Computed values

Within r²SCAN+U, O'3-sodium nickel oxide in C2/m, #12 is found to have a Néel temperature of 26 K, a T_ord (mean field) of 40 K, a Θ_CW of 6.3 K, a spin-wave bandwidth of 35 meV, a maximum magnon velocity of 4.9 km/s and a lowest magnon propagation speed of 2.1 km/s. In experiments on it, the Néel temperature is 20 K (from a peak in the susceptibility, on a powder) and the Curie-Weiss temperature is 36 K (from the magnetic susceptibility, on a powder).